Calculated properties

According to AM05, PtCr2WC (space group P4/mmm, #123) (+1% (001) biaxial strain) has a total magnetic moment per atom of 0.00 μB per atom.
At the MS2 level, PtNi (space group Amm2, #38) (-0.5% axial strain in the [001] direction) shows a total magnetic moment per atom of 0.66 μB per atom. In experiments on unstrained PtNi (disordered, Fm-3m), the saturation moment per atom is 0.25 μB (disordered, vibrating sample magnetometer).
At the r2SCAN meta-GGA level, Ti4Mn3Pd (space group P4/mmm) (+1.6% uniaxial strain along [110], other dimensions held) (remark: doubtful) shows a total magnetic moment per atom of 0.18 μB per atom.
At the HSEsol level, Al3Co4Ni2 (space group P-3m1, #164) (constrained to the Ti2Co4Al3 lattice) shows a total magnetic moment per atom of 0.84 μB per atom.
According to DFT (PBEsol), MnCo3 (space group R-3m) has a total magnetic moment per atom of 0.47 μB per atom. In experiments on Co0.75Mn0.25 (alloy, Fm-3m), the saturation moment per atom is 0.5 μB (magnetisation).
According to PBEsol+SOC, Hg2CuTi-type CoMn2Ge (+3.6% axial strain in the [110] direction) (remark: doubtful) has a total magnetic moment per atom of 0.75 μB per atom. Measurements on unstrained CoMn2Ge (F-43m) find a saturation moment per atom of 0.7475 μB (polycrystal, 5 K, SQUID).
According to PBEsol+SOC, FeHf3 (space group Pm-3n, #223) (remark: not the ground state) has a total magnetic moment per atom of 0.29 μB per atom.
At the HSE06 hybrid DFT level, CrHfF6 (space group I4/mmm) (at 9 GPa) shows a total magnetic moment per atom of 0.50 μB per atom.
At the BEEF-vdW level, Mn6V5Si (space group Cmmm, #65) (remark: doubtful) shows a total magnetic moment per atom of 0.10 μB per atom.
At the PBEsol+SOC level, IrNiCsCl6 (space group P312, #149) shows a total magnetic moment per atom of 0.22 μB per atom.
According to DFT (PBEsol), Co6VGe (space group P4/mmm, #123) (-1.5% (001) biaxial strain) has a total magnetic moment per atom of 0.56 μB per atom.
According to HISS, Nb2VCr2N5 (space group P1, #1) (Cm ordered phase) has a total magnetic moment per atom of 0.68 μB per atom.
At the r2SCAN meta-GGA level, Cr4AgZnS8 (space group F-43m) shows a total magnetic moment per atom of 0.79 μB per atom.
At the rev-vdW-DF2 level, SnVTi2Se8 (space group P3m1, #156) shows a total magnetic moment per atom of 0.09 μB per atom.
At the DFT (PBEsol) level, Pt5Fe (space group P4/mmm, #123) (magnetic configuration: parallel) shows a total magnetic moment per atom of 0.55 μB per atom.
According to r2SCAN+SOC, Co3Ti (space group I4/mmm, #139) (remark: doubtful) has a total magnetic moment per atom of 0.91 μB per atom.
According to DFT (PBEsol), Ir2MnNd2 (space group C2/m, #12) (constrained to the La2MnIr2 lattice) has a total magnetic moment per atom of 1.35 μB per atom.
According to rSCAN, Ti2ScBaO6 (space group P4/mmm, #123) has a total magnetic moment per atom of 0.05 μB per atom.
At the HSE06 hybrid DFT level, Zr2OsCo (space group R-3m) (+1.5% biaxial strain in the (110) plane) (remark: not the ground state) shows a total magnetic moment per atom of 0.00 μB per atom.
At the rVV10 level, TiCr2S6 (space group C2/m) (-0.75% uniaxial strain along [010]) shows a total magnetic moment per atom of 0.48 μB per atom.
At the DFT (PBEsol) level, D022 VPt3 (space group I4/mmm) shows a total magnetic moment per atom of 0.12 μB per atom. When it is measured, the saturation moment per atom is 0.025 μB (4.2 K, high-field magnetization to 150 kOe).
According to DFT-LDA, MnFeCoNi (space group I-4m2) has a total magnetic moment per atom of 0.92 μB per atom. When MnFeCoNi (fcc, Fm-3m) is measured, the saturation moment per atom is 0.19 μB (as-cast, not at 0 K).
According to optPBE-vdW, Au3CuNi8 (space group P-6m2, #187) has a total magnetic moment per atom of 0.27 μB per atom.
According to DFT (PBEsol), K2H4FeS2O10 (space group P-1, #2) has a total magnetic moment per atom of 0.21 μB per atom.